Calculated properties

Within GLLB-SC, Ge2As2Te5 (space group P-3m1) is found to have a calculated widest band gap in the vicinity of the Fermi level of 0.532 eV and a calculated E_gap (HOMO-LUMO) of 0.532 eV. rhombohedral thallium cadmium tin chloride Tl₂CdSnCl₆ (space group R3) was studied in HSE06, where its calculated widest band gap in the vicinity of the Fermi level equals 3.048 eV and its calculated E_gap (HOMO-LUMO) equals 3.048 eV. Within HSE06, Bi substituting for Te (next to 2 Ba, 1 Ca and 3 Sr) in BaSr2CaTe4 (space group P2/m) (1 in 16) (remark: doubtful: the run may have ended in a false, metastable or unconverged electronic or spin state) is found to have a calculated widest band gap in the vicinity of the Fermi level of 1.475 eV, a calculated E_gap (HOMO-LUMO) of 0.000 eV and a maximum spin magnetic moment on a single atom of 0.336 μ_B. Measurements on GaSe (P63mc) find a band gap of 3.5 eV (film, 1 layer, 77 K, scanning tunnelling spectroscopy). 4H-gallium selenide was studied in SCAN+rVV10, where its calculated widest band gap in the vicinity of the Fermi level equals 1.298 eV and its calculated E_gap (HOMO-LUMO) equals 1.298 eV. orthorhombic Cd₂SeTe (space group Pmc2₁) was studied in evGW0@PBEsol, where its calculated widest band gap in the vicinity of the Fermi level equals 1.060 eV and its calculated E_gap (HOMO-LUMO) equals 1.060 eV. Within r²SCAN, a F-for-O substitution (next to 2 Cr, 1 Sc and 1 Zn) in orthorhombic scandium zinc chromium oxide ScZnCrO₄ (space group Imma) (1 in every 16 substituted) is found to have a calculated widest band gap in the vicinity of the Fermi level of 1.760 eV and a calculated E_gap (HOMO-LUMO) of 0.000 eV. A neutral H vacancy (site 2 of 2) in CaH2ZnSiO5 (space group Cc) (40-atom cell) was studied in r²SCAN50 (remark: doubtful), where its calculated widest band gap in the vicinity of the Fermi level equals 6.717 eV. Within LDA, a Ge-for-Ga substitution in monoclinic Ag₂Ga₂S₃Te (space group C2) (1 in every 8 substituted) is found to have a calculated widest band gap in the vicinity of the Fermi level of 0.375 eV and a calculated E_gap (HOMO-LUMO) of 0.000 eV.